First-principles data

- FeO₂I [C2/m, monoclinic]: PBEsol+DMFT calculated band-gap energy 0.47 eV
- Co₅Si [Cmmm, orthorhombic], without spin polarization: MGGAC calculated band-gap energy 0.00 eV
- RbLiGeF₆ [P312, trigonal]: evGW@r²SCAN calculated band-gap energy 12.48 eV
- zinc dioxide (ZnO₂) [Pa3̄, cubic], uniaxial strain ε = -3% along [111]: GGA-PBEsol calculated band-gap energy 2.13 eV; vs observed: ZnO2 (Pa-3): band gap = 4.6 eV (nanostructure, optical absorption)
- NbSnPtTe₆ [R3, rhombohedral], ε_biax = +2% in the (0001) plane, all other strains zero: v2-sregTM calculated band-gap energy 0.00 eV
- Mn₂Co₂₁B₆ [Fm3̄m, cubic], external pressure of 6 GPa: PBEsol+DMFT calculated band-gap energy 0.00 eV
- TlYbO₂ [R3̄m, rhombohedral]: GGA-PBEsol (remark: doubtful: two programs disagree under PBEsol; 4f levels left out) calculated band-gap energy 1.29 eV
- orthorhombic germanium(II) telluride: HSE calculated band-gap energy 0.60 eV; vs observed: GeTe (R3m): optical gap = 0.8 eV (crystalline, approximate absorption edge, probably Burstein-shifted above the true gap)
- SbAlCl₆ [C2/m, monoclinic], +1% biaxial strain parallel to (010): r²SCAN+D3(BJ) calculated band-gap energy 3.85 eV
- HfTiPt₉In [I4/mmm, tetragonal]: optPBE-vdW calculated band-gap energy 0.00 eV
- Na₄WO₅ [I4, tetragonal]: HSE calculated band-gap energy 5.27 eV
- Fe₂CoNiGe₈ [Immm, orthorhombic], -0.8% biaxial strain parallel to (010): HSE12s calculated band-gap energy 0.00 eV